{"compound": "tetragonal WMoO₆", "space_group": "P4/n", "system": "-2.25% uniaxial strain along [100]", "method": "PET-OMat-S (machine-learned potential)", "energy relative to the unstrained cell [meV/atom]": 3.168, "uniaxial stress, positive in tension [GPa]": -3.237}
{"compound": "orthorhombic NbW₂MoSi₈", "space_group": "Cmmm", "system": "+1.5% biaxial strain in the (100) plane", "method": "DFT (r2SCAN)", "remark": "doubtful: the average over energy may be far from the value at the Fermi level itself, and can even change the other way", "density of states within about 0.4 eV of the Fermi level [states/eV per atom]": 0.228}
{"compound": "monoclinic Ga₆Al₂NP₇", "space_group": "Pm", "method": "HSE06@PBE", "theoretical smallest direct gap [eV]": 1.450}
{"compound": "orthorhombic In₆P₅As", "space_group": "C222", "system": "+1.2% biaxial strain in the (001) plane", "method": "DFT (PBEsol)", "volume [Å³ per atom]": 26.1}
{"compound": "monoclinic MnFeNi", "space_group": "Cm", "system": "+1.5% uniaxial strain along [010], other dimensions held", "method": "DFT (PBE)", "net magnetic moment [μB per atom]": 0.00}
{"compound": "cubic Lu₂ZnS₄", "space_group": "Fd3̄m", "method": "PET-OMat-S+D3(BJ) (machine-learned potential)", "shear modulus (Hill average) [GPa]": 30.77, "Young's modulus (Hill average) [GPa]": 81.17, "elastic constant C11 [GPa]": 104.4, "elastic constant C12 [GPa]": 59.98, "elastic constant C44 [GPa]": 38.27, "Poisson's ratio (Hill average)": 0.319}
{"compound": "orthorhombic gallium", "space_group": "Cmce", "system": "-1% uniaxial strain along [010]", "experiment": "unstrained Ga (Cmce): volume 19.59 Å³/atom (diffraction)", "method": "DFT-LDA", "volume [Å³ per atom]": 18.6}
{"compound": "rock-salt niobium carbide", "system": "-4.5% biaxial strain in the (111) plane", "method": "DFT (PBEsol)", "lowest optical phonon at the zone centre (negative if imaginary) [cm⁻¹]": 597.6}
{"compound": "rhombohedral La₂ScAlO₆", "space_group": "R3̄", "method": "SevenNet-l3i5+D3(BJ) (machine-learned potential)", "formation energy [eV per atom]": -3.51}
{"compound": "trigonal In₂NP", "space_group": "P3̄m1", "method": "PET-OMat-S (machine-learned potential)", "volume [Å³ per atom]": 17.3}
{"compound": "Cd4SSeTe2", "space_group": "Pm", "method": "PBE+D3", "theoretical band gap [eV]": 0.33}
{"compound": "monoclinic Si₄GeSn₃", "space_group": "Cm", "system": "+2% uniaxial strain along [100], other dimensions held", "method": "PET-MAD-S 1.6 (machine-learned potential)", "energy relative to the unstrained cell [meV/atom]": 3.697, "uniaxial stress, positive in tension [GPa]": 2.257}
{"compound": "ZrBr4", "space_group": "P2/c", "system": "on the lattice of ZrCl4", "method": "GLLB-SC", "remark": "doubtful: the result may have an error that comes from the set-up or the analysis", "mean electron effective mass [electron masses]": 1.20}
{"compound": "Ti5SnAs6", "space_group": "C2/m", "method": "SevenNet-0 (machine-learned potential)", "shear modulus (Hill average) [GPa]": 38.69, "Young's modulus (Hill average) [GPa]": 102.9}
{"compound": "orthorhombic Cd₄S₃Se", "space_group": "Amm2", "system": "+3% uniaxial strain along [010]", "method": "hybrid DFT (HSE06)", "theoretical band gap [eV]": 1.75}
{"compound": "PbCdS2", "space_group": "R-3m", "system": "on the lattice of PbCdSe2", "method": "DFT (PBEsol)", "lowest optical phonon at the zone centre (negative if imaginary) [cm⁻¹]": -50.63}